formula; symmetry; system; functional; remark; result; experiment
La₈As₃PSe₄; #166; -; r2SCAN; -; electronic density of states near the Fermi level (within about 0.4 eV) 0.424 states/eV per atom; -
SrIrNiZn; #160; neutral V_{Zn} center, 32-atom cell, from the pure elements; MACE-MPA-0 (machine-learned potential); -; energy of formation 1.44 eV; -
CaPd₃Si₂; #44; Y_{Ca} center (site 2 of 2), 1 in 6; TM; doubtful: it includes the strain energy of another functional's geometry; ΔE_sub -0.27 eV; -
Sc6Ru5Fe; Immm; neutral Sc-on-Ru antisite (site 2 of 3), 24-atom cell, from the pure elements; LDA; doubtful: it includes the strain energy of another functional's geometry; energy of formation 0.64 eV; -
IrPd₃As₈; #148; (0001) facet, 10.4 Å film; r²SCAN+SOC; -; electronic density of states near the Fermi level (within about 0.2 eV) 0.470 states/eV per atom; -
Ag; #63; -; LDA; -; electronic density of states near the Fermi level (within about 0.4 eV) 0.275 states/eV per atom; -
Sc₃PdNi₂; #123; (110) facet, 6.7 Å film; HSE06; doubtful: it includes the strain energy of another functional's geometry; specific surface energy 1.33 J m-2; -
Nb₆Mo₅Co; #71; -; r2SCAN; -; electronic density of states near the Fermi level (within about 0.4 eV) 0.630 states/eV per atom; -
chalcopyrite AgGaS₂; -; In_{Ga} center, 25% In; HSE06; -; "computed largest energy gap near the Fermi level 2.015 eV; computed energy gap between occupied and unoccupied states 2.015 eV"; undoped AgGaS2 (I-42d): band gap = 2.58 eV
PdGa3; Cmcm; (100) surface, 6.8 Å film; optB88-vdW; -; electron work function 4.21 eV; -
Ag₂W₂O₇; #2; -; r2SCAN; -; "length of lattice vector a 6.014 angstrom; cell length b 7.086 angstrom; lattice parameter c 7.604 angstrom"; a = 6.033, b = 7.051, c = 7.735 Å (single crystal, single-crystal XRD, on the paper's own axes)
Pb4SSeTe2; Cm; -; PET-OMAD-S (machine-learned potential); -; bulk modulus B 45 GPa; -